DFT (r2SCAN) run on ordered Hf0.25Zr0.25Ti0.5Si in P-1, In_Si defect (next to 1 Hf, 2 Si, 4 Ti and 2 Zr), site fraction 1/16 finished: lattice constant a = 5.173 Å, lattice constant b = 6.803 Å, lattice constant c = 7.470 Å, mean distance from the doped site to its 9 nearest neighbours = 2.774 Å, change in volume per atom = 2.060 %
DFT (PBE) run on pyrite FeS2 in Pa-3, (001) surface, 5.3 Å film (remark: doubtful) finished: electron affinity = 4.35 eV
PBE+D3 run on CaMg2I6 in C2/m, sheet, 2 layers finished: ionization energy = 6.38 eV
DFT (LDA) run on Li2TaNbO6 in R3, neutral Li interstitial, 40-atom cell, from the pure elements finished: formation energy = -0.88 eV
PET-OMat-S (machine-learned potential) run on SrCaF4 in P4/mmm, Lu substituting for Ca, 1 in 4 finished: substitution energy = 1.74 eV
DFT (LDA) run on VSSe in P3m1, 2D form, 3-layer finished: work function = 5.20 eV
DFT (PBEsol) run on TiNb in I41/amd, (110) surface, 4.6 Å film finished: mean distance to the nearest neighbour = 2.594 Å, distance between the film's outermost nuclei = 2.093 Å, shortest distance between two atoms = 2.582 Å
PBE+D3(BJ) run on MoSSe in Pm, 2D form, 1L (remark: doubtful) finished: electron affinity = 4.30 eV
DFT (PBEsol) run on ordered Hf0.4Zr0.2Ti0.4N in I4/mmm finished: lattice constant a = 3.123 Å, lattice constant c = 22.07 Å, density = 9.475 g/cm³, mean distance to the nearest neighbour = 2.170 Å, shortest distance between two atoms = 2.136 Å
DFT (PBE) run on fluorite-type nickel disilicide finished: volume = 13.5 Å³ per atom; vs measured: volume 13.17 Å³/atom (diffraction)
DFT (PBE) run on ordered TiPtGe0.5Si0.5 in P-4m2, neutral Pt_Ge defect, -0.75% biaxial (001) strain, 48-atom supercell, elemental reference states (remark: doubtful: it includes the strain energy of another functional's geometry) finished: formation energy = 2.39 eV
DFT (r2SCAN) run on Mg2SSe in P-4m2, Te substituting for Se, 1 in 8 finished: lattice constant a = 4.123 Å, lattice constant c = 5.815 Å, mean distance from the doped site to its 4 nearest neighbours = 2.724 Å, change in volume per atom = 1.628 %
DFT (LDA) run on LiPtAl2 in Fm-3m, neutral Al_Li defect, periodic cell with 32 atoms finished: density of states within about 0.4 eV of the Fermi level = 0.213 states/eV per atom
DFT (PBE) run on Cd4SeTe3 in P3m1, S substituting for Te (site 1 of 3), 1 in 12 finished: lattice constant a = 4.582 Å, lattice constant c = 14.98 Å, mean distance from the doped site to its 4 nearest neighbours = 2.629 Å, change in volume per atom = -2.042 %
vdW-DF2 run on ordered In0.75Ga0.25Te0.25Se0.75 in P3m1, Ge_Ga defect (site 2 of 2), Ge doping level: 16.7% (remark: doubtful) finished: net spin moment of the cell = 0.247 μB, largest spin moment on one atom = 0.046 μB
DFT (LDA) run on (010) ordered Zr0.5Ti0.5Si2 surface in Pmmn, film 5.4 angstroms in thickness finished: work function = 4.60 eV